r²SCANh gives X1-yttrium orthosilicate a formation energy of -3.7 eV per atom. As measured, Y2SiO5 (C2/c) has a formation enthalpy of -2868 kJ/mol (high-temperature drop solution calorimetry).